Simulation summary

DFT-HSE06 predicts that a (001)-oriented surface of Ni1 O6 Ta2 (No. 136) (4.5 Å thick film) has an ionisation energy of 8.64 eV.

HISS gives Ce substituting for V in VPd3 (Pm-3m) (1 in 8) a mean density of states in a window of roughly ±0.4 eV centred on E$_{F}$ of 0.367 states/eV per atom, a spin polarization near the Fermi level of 8.51 %, a total spin moment m$_{s}$ of the cell of 15.54 Bohr magnetons and a largest on-site spin moment of 2.351 Bohr magnetons.

PBEsol+D3 gives Cu4 Se2 Si1 Sn1 Te4 (No. 8) a cell volume per atom of 24.2 Å³/atom.

DFT-r2SCAN gives S1 Te3 Zr5 (No. 8) a ρ of 6.670 g/cm^3, an average nearest-neighbor distance of 2.789 Å, a lattice parameter a of 15.10 Å, a lattice parameter b of 3.788 Å, a lattice constant c of 10.44 Å and a lattice parameter β (conventional cell) of 133.4 degrees.

r²SCAN+D3(BJ) predicts that the (100) surface of Cd4HgO5 (C2/m) (4.8 Å film) has a calculated bandgap of 0.30 eV.

DFT-HSE06 predicts that Co substituting for Ni (CoNi) in Ni1 Pb3 Y5 (No. 193) (1/4 substitution) has a mean density of states in a window of roughly ±0.4 eV centred on E$_{F}$ of 0.495 states/eV per atom.

DFT-PBEsol predicts that Fe2 P2 U1 (No. 139) has a mean density of states in a window of roughly ±0.4 eV centred on E$_{F}$ of 1.477 states/eV per atom, a spin polarization near the Fermi level of 13.09 % and a largest on-site spin moment of 0.359 Bohr magnetons.

DFT-HSE06 gives a neutral native As interstitial (As$_\text{i}$) in As1 Ga4 N2 P1 (No. 8) (32-atom supercell, referenced to the pure elements) (remark: doubtful: it includes the strain energy of another functional's geometry) an E$_{f}$ of 2.92 eV.

SevenNet-0 (machine-learned potential) predicts that Ni4ZnAl3 (P4/mmm) has a Hill shear modulus of 31.38 GPa, a Hill Young's modulus E$_{H}$ of 88.24 GPa, a single-crystal elastic constant C11 of 177.9 GPa, a single-crystal elastic constant C12 of 153.7 GPa, a single-crystal elastic constant C13 of 149.4 GPa and a single-crystal elastic constant C33 of 159.4 GPa.

DFT-HSE06 predicts that Cu2 P2 U1 (No. 164) has a mean density of states in a window of roughly ±0.2 eV centred on E$_{F}$ of 0.122 states/eV per atom, a spin polarization near the Fermi level of 99.10 % and a largest on-site spin moment of 1.817 Bohr magnetons. As measured, it has an ordered moment of 2 μB (for U).

PET-OMat-S (machine-learned potential) predicts that a neutral Sc-site vacancy (VSc) (6-fold site) in Cl8 N1 Sc5 (No. 12) (28-atom supercell, referenced to the pure elements) has an E$_{f}$ of 1.84 eV.

DFT-HSE06 predicts that a neutral Ca antisite on the Zr site (CaZr) in Ca1 Ir2 Zr1 (No. 123) (32-atom supercell, referenced to the pure elements) (remark: doubtful: it includes the strain energy of another functional's geometry) has an E$_{f}$ of 2.65 eV.